Benchmark for spinel CdCr2Se4 (Fd-3m)

### Static dielectric constant
| source | value | notes |
|---|---|---|
| DFT-PBE | 15.3 | calculated |
| PBE+U | 14.2 | calculated |
| B3LYP | 11.9 | calculated |
| BLYP | 15.9 | calculated |
| DFT-HSE06 | 11.2 | calculated |
| revPBE | 15.2 | calculated |
| r2SCAN and HSE06 | 11.3 | calculated |
| HSEsol | 11.1 | calculated |
| r2SCAN, with HSE06's ε∞ | 11.3 | calculated |
| r2SCAN+D4, with HSE06's ε∞ | 11.2 | calculated |
| r2SCAN+rVV10, with HSE06's ε∞ | 11.2 | calculated |
| PBE0 | 11 | calculated |
| RPBE | 15.2 | calculated |
| experiment | 10.28 | spinel, 300 K |
| experiment | 14.9 | spinel, 80 K |
| experiment | 10.27 | spinel, 79 K |
| experiment | 14.2 | spinel, 295 K |

### Volume
| source | value | notes |
|---|---|---|
| DFT-r2SCAN | 22.56 Å³/atom | calculated |
| SevenNet-l3i5 (machine-learned potential) | 23.02 Å³/atom | calculated |
| vdW-DF-cx | 22.06 Å³/atom | calculated |
| PBE0 | 22.53 Å³/atom | calculated |
| OFR2 | 21.93 Å³/atom | calculated |
| DFT (LDA) | 20.99 Å³/atom | calculated |
| LAK | 23.62 Å³/atom | calculated |
| PBEsol+U | 22.53 Å³/atom | calculated |
| BEEF-vdW | 23.5 Å³/atom | calculated |
| r2SCAN+D4 | 22.27 Å³/atom | calculated |
| DFT-PBE | 22.89 Å³/atom | calculated |
| PBE+U | 23.44 Å³/atom | calculated |
| DFT-PBEsol | 21.77 Å³/atom | calculated |
| BLYP | 24.23 Å³/atom | calculated |
| experiment | 22.12 Å³/atom | diffraction |
| experiment | 22.07 Å³/atom | diffraction |

### Lattice thermal conductivity at 300 K
| source | value | notes |
|---|---|---|
| DFT-r2SCAN | 8.3 W/(m K) | calculated |
| experiment | 3 W/(m K) | thermal conductivity, polycrystal, 295 K, comparison method at room temperature |

### Electronic dielectric constant
| source | value | notes |
|---|---|---|
| PBE0 | 8.53 | calculated |
| DFT-HSE06 | 8.77 | calculated |
| r2SCAN with independent particles and HSE06's gap, on the r2SCAN structure | 8.84 | calculated |
| B3LYP | 8.96 | calculated |
| r2SCAN shifted to the HSE06 gap | 8.84 | calculated |
| revPBE | 12.2 | calculated |
| HSEsol | 8.95 | calculated |
| r2SCAN with independent particles and r2SCAN's gap, on the r2SCAN structure | 10 | calculated |
| BLYP | 12.5 | calculated |
| DFT-PBE | 12.6 | calculated |
| PBE+U | 11.9 | calculated |
| RPBE | 12.1 | calculated |
| r2SCAN and HSE06 | 8.77 | calculated |
| experiment | 11.3 | spinel, 80 K |
| experiment | 11 | spinel, 295 K |

### Density
| source | value | notes |
|---|---|---|
| DFT-PBE | 5.511 g/cm³ | calculated |
| DFT-PBEsol | 5.8 g/cm³ | calculated |
| r2SCAN+U | 5.56 g/cm³ | calculated |
| r2SCAN+rVV10 | 5.68 g/cm³ | calculated |
| DFT-r2SCAN | 5.6 g/cm³ | calculated |
| experiment | 5.675 g/cm³ | spinel, 298 K |

### Lattice constant a
| source | value | notes |
|---|---|---|
| DFT (LDA) | 10.55 Å | calculated |
| vdW-DF2 | 11.17 Å | calculated |
| rev-vdW-DF2 | 10.79 Å | calculated |
| DFT-PBEsol | 10.68 Å | calculated |
| PBE0 | 10.8 Å | calculated |
| DFT-PBE | 10.86 Å | calculated |
| rVV10 | 10.93 Å | calculated |
| vdW-DF3-opt2 | 10.77 Å | calculated |
| HSEsol | 10.69 Å | calculated |
| BEEF-vdW | 10.96 Å | calculated |
| r2SCAN+rVV10 | 10.76 Å | calculated |
| DFT-r2SCAN | 10.81 Å | calculated |
| DFT-HSE06 | 10.81 Å | calculated |
| SCAN | 10.78 Å | calculated |
| experiment | 10.721 Å | spinel |